Zn₂Cu₃O₅ (space group R3̄m) / MACE-MPA-0 (machine-learned potential) (remark: without LO-TO splitting) / highest zone-center phonon frequency: 425 cm⁻¹
rock-salt titanium(III) nitride, +2.4% biaxial strain parallel to (111) / MEAM (force field) / volume: 9.8 Å³ per atom [experiment: unstrained TiN (Fm-3m): volume = 9.51 Å³/atom (diffraction)]
SbSBr (space group Pnma) / PBE+D3(BJ) / hole mass (harmonic mean over directions): 0.685 m_e
Cs2MnFeS4 (space group Imm2) / GGA-PBE (remark: not the ground state; doubtful) / density of states within about 0.2 eV of the Fermi level: 0.321 states/eV per atom / spin polarisation near the Fermi level: 10.83 %